Cs2AgInCl6 double perovskite (space group Fm-3m)
functional: PBE
V/N: 30.2 Å³ per atom
measured: volume 28.68 Å³/atom (213 K, diffraction)

AlPO4 (space group I-4), under biaxial strain of -1% in the (001) plane
functional: HSE06@PBE
theoretical direct band gap: 7.719 eV

Rb2PbSnF6 (space group P4/mmm)
functional: PBEsol
V/N: 21.1 Å³ per atom

Al2AsSb (space group R3m), under biaxial strain of +0.5% in the (0001) plane
functional: PET-OMat-S+D3(BJ) (machine-learned potential)
V/N: 26.1 Å³ per atom